DFT results

TlMnZrF<sub>7</sub> (Cmcm) by r2SCAN+U -> average volume per atom 15.2 Å³ per atom [measured: TlMnZrF7 (P21/m): volume 15.17 Å³/atom (293 K, diffraction)]
SrZnBiF (P4/nmm) by DFT-r2SCAN -> average volume per atom 22.8 Å³ per atom
K<sub>4</sub>WO<sub>4</sub>Te (Pm) by r2SCAN+rVV10 -> average volume per atom 24.6 Å³ per atom
LuFe<sub>2</sub>O<sub>4</sub> (R-3m) by DFT-r2SCAN -> average volume per atom 12.0 Å³ per atom [measured: volume 12.34 Å³/atom (diffraction)]
CaBr<sub>2</sub> (calcium bromide) (P-3m1) by r2SCAN+rVV10 -> average volume per atom 32.2 Å³ per atom [measured: CaBr2 (Pnnm): volume 32.74 Å³/atom (diffraction)]
K<sub>2</sub>Zn<sub>3</sub>As<sub>3</sub> (P-62m) by r2SCAN+rVV10 -> average volume per atom 28.9 Å³ per atom
Mg<sub>2</sub>PdO<sub>4</sub> (Imma) by DFT-PBE -> average volume per atom 11.3 Å³ per atom
CsNa5S3 (Amm2) by DFT-r2SCAN -> average volume per atom 24.2 Å³ per atom
CsBaCl<sub>3</sub> (P2<sub>1</sub>3) by DFT-PBE -> average volume per atom 43.9 Å³ per atom
LaIrGe<sub>3</sub> (I4mm) by DFT-r2SCAN -> average volume per atom 20.0 Å³ per atom
Sm<sub>2</sub>S<sub>2</sub>IBr (Pc) by DFT-PBE -> average volume per atom 29.1 Å³ per atom
Ti<sub>2</sub>NiAl<sub>7</sub> (I4/mmm) by DFT-r2SCAN -> average volume per atom 14.8 Å³ per atom
CsTaTe2 (P2_1/m, No. 11) by DFT-r2SCAN -> average volume per atom 31.9 Å³ per atom
K2(ClO2)(ClO4) (P21/m) by DFT-r2SCAN -> average volume per atom 17.0 Å³ per atom [measured: K2(ClO2)(ClO4) (Pnma): volume 17.35 Å³/atom (296 K, diffraction)]
cubic perovskite PbMoO3 (Pm-3m) by r2SCAN+rVV10 -> average volume per atom 12.8 Å³ per atom
Np<sub>2</sub>Ir<sub>3</sub>Al (P6<sub>3</sub>/mmc) by DFT-r2SCAN -> average volume per atom 17.9 Å³ per atom
NiFeOF<sub>3</sub> (Pmn2<sub>1</sub>) by r2SCAN+U -> average volume per atom 12.0 Å³ per atom
POF3 (Pnma) by r2SCAN+D4 -> average volume per atom 15.6 Å³ per atom
Ni<sub>3</sub>Be (Pm-3m) by DFT-r2SCAN -> average volume per atom 9.8 Å³ per atom
PdICl (P-1) by r2SCAN+rVV10 -> average volume per atom 28.6 Å³ per atom
LaPt3P (P4/nmm) by DFT-r2SCAN -> average volume per atom 18.5 Å³ per atom
Rb<sub>2</sub>CuGaI<sub>6</sub> (P1) by r2SCAN+rVV10 -> average volume per atom 41.1 Å³ per atom
HfNiAu (I4mm) by DFT-r2SCAN -> average volume per atom 16.1 Å³ per atom
Ag<sub>2</sub>VO<sub>4</sub> (C2/m) by DFT-r2SCAN -> average volume per atom 13.2 Å³ per atom